Calculated properties

Sc2CSb in P63/mmc, keeping the Ti2CSb lattice | HSE | calculated band gap 0.00 eV
Sn3RhCa in I4mm | GGA-PBEsol | volume 24.5 Å³ per atom
Ru2HfGe in Fm-3m | GGA-PBEsol | Poisson's ratio (Hill average) 0.303 | longitudinal speed of sound in a polycrystal 5.475 km/s | transverse speed of sound in a polycrystal 2.911 km/s | elastic Debye temperature 394.7 K
RbAuO2 in C2/m | HSE | calculated band gap 2.95 eV
Co2B in I4/mcm, at 8 GPa | HSE12s (remark: doubtful: it relaxed to a cell whose proportions differ from the given one's by over 8%) | volume 9.2 Å³ per atom; vs experimental value: Co2B (I4/mcm) at ambient pressure: volume = 8.85 Å³/atom (diffraction)
GeAlSbSe in P3m1 | rev-vdW-DF2 | volume 27.8 Å³ per atom
Pd2SrGeP in I4mm | HSE | lowest optical phonon at the zone centre (negative if imaginary) 70.96 cm⁻¹
CoPtSi4 in R-3m | r²SCAN | formation energy -0.44 eV per atom
Ba2N2F in C2/c | GGA-PBEsol (remark: without LO-TO splitting) | highest zone-center phonon 1333 cm⁻¹
SrBaSeSO8 in P3m1, (10-10) biaxial strain, ε = +1% | GGA-PBEsol | energy relative to the unstrained cell 0.357 meV/atom | mean in-plane stress, positive in tension 0.707 GPa
TiTaSi in I4/mmm | r2SCAN-L | volume 15.6 Å³ per atom
ordered RhCo2Al0.5Ga2.5 in I4/mmm | r2SCAN+rVV10 | formation energy -0.44 eV per atom
Ca2SnF8 in C2/m | r²SCAN | shortest distance from Sn to its first shell of neighbours 1.936 Å | longest distance from Sn to its first shell of neighbours 1.989 Å
InCaSeS in R3m, keeping the CaYSeS lattice | TM | density of states within about 0.2 eV of the Fermi level 0.714 states/eV per atom | mean Fermi velocity 2.281 10⁵ m/s
chalcopyrite SnZnN2, 7.5 GPa | HSE (remark: without LO-TO splitting) | highest zone-center phonon 720 cm⁻¹
Hf3Ge in Pm-3m | vdW-DF-C09 | density of states within about 0.2 eV of the Fermi level 0.882 states/eV per atom | mean Fermi velocity 3.738 10⁵ m/s
MgB2GeO6 in R-3 | r2SCAN+rVV10 | formation energy -2.54 eV per atom
V2SiO5 in I41/amd, -4.5% uniaxial strain along [001] | MACE-MPA-0 (machine-learned potential) (remark: without LO-TO splitting) | highest zone-center phonon 901 cm⁻¹
InGaAlN3 in P3m1, at 2.5 GPa | r²SCAN | change in volume -1.377 %
Bi4InTl3Ba4 in Cm | LDA (remark: doubtful: it includes the strain energy of another functional's geometry) | formation energy -0.61 eV per atom
ZnCuPb2O4 in P4/mmm | HSE | density of states within about 0.2 eV of the Fermi level 0.079 states/eV per atom
GaInZnS4 in I-4 | r²SCAN | static dielectric constant 9.0
BePd2 in I4/mmm | LAK | formation energy -0.39 eV per atom
PtRuTi in P63/mmc | r²SCAN | density 12.89 g/cm³ | mean distance to the nearest neighbour 2.575 Å | lattice constant a 4.360 Å | lattice constant c 5.382 Å | mean distance from the Ru site to its 14 nearest neighbours 2.831 Å
BaTeF6 in C2/m | r²SCAN | bulk modulus 10 GPa
Al4NiCo3 in Im-3m | HSE (remark: doubtful; without LO-TO splitting) | highest zone-center phonon 366 cm⁻¹
β-Cr2P2O7 | MACE-MPA-0 (machine-learned potential) (remark: not the ground state) | volume 12.1 Å³ per atom; vs experimental value: Cr2P2O7 (C2/c): volume = 11.83 Å³/atom (140 K, diffraction)
Al2InYN4 in I-4, (001) biaxial strain, ε = +1.5% | B3PW91 | calculated band gap 3.28 eV
SP2O6F2 in P-3 | HSE06+D3 | calculated band gap 4.63 eV
GaAgCsFrF6 in F-43m | PET-MAD-S 1.6 (machine-learned potential) | volume 17.5 Å³ per atom
Nb2SnSe6 in P-3m1 | GGA-PBEsol (remark: doubtful: it includes the strain energy of another functional's geometry) | formation energy -0.64 eV per atom
WFeIrRh in I-4m2 | PET-OMat-S (machine-learned potential) | elastic constant C44 171.5 GPa | Poisson's ratio (Hill average) 0.233 | longitudinal speed of sound in a polycrystal 4.917 km/s | transverse speed of sound in a polycrystal 2.901 km/s | elastic Debye temperature 396.5 K